DFT results

* hexagonal AsHgRb in P6_3/mmc: r²SCAN+rVV10 volume 31.4 Å³ per atom
* K2Ca2IrO6 in C2/m: r²SCAN volume 15.9 Å³ per atom
* tetragonal AlCuS4Sn in P4_122: r²SCAN+rVV10 volume 18.8 Å³ per atom
* triclinic Ba3Bi2O9Ru in P-1: r²SCAN+rVV10 volume 15.5 Å³ per atom
* monoclinic CdHgO2 in C2/m: r²SCAN volume 16.1 Å³ per atom [measured: volume 15.04 Å³/atom (diffraction)]
* tetragonal BeN4Si2Zn in I-4: r²SCAN+rVV10 volume 9.2 Å³ per atom
* SrCa3Sn4O12 in Pm: r²SCAN+rVV10 volume 12.5 Å³ per atom
* tetragonal CsCuO in I4/mmm: r²SCAN volume 24.5 Å³ per atom [measured: CsCuO (Ama2): volume 25.60 Å³/atom (diffraction)]
* triclinic Ba7Ge8MgO24 in P1: HSE06 volume 17.0 Å³ per atom
* Ti8C2N3 in C2/m: PBEsol volume 11.6 Å³ per atom
* LiTi2Ir3 in P4/mmm: r²SCAN volume 13.9 Å³ per atom
* NiTa2O6 in P42/mnm: HSE06 volume 11.3 Å³ per atom [measured: volume 11.33 Å³/atom (diffraction)]
* rhombohedral Cu5NaS42Si6Y18 in R3: r²SCANh volume 20.2 Å³ per atom
* monoclinic O5PaSb in C2/c: r²SCAN volume 14.2 Å³ per atom
* monoclinic CaLaMgO6Ta in Pc: r²SCAN+rVV10 volume 12.2 Å³ per atom
* L10 AgAu: r²SCAN volume 17.4 Å³ per atom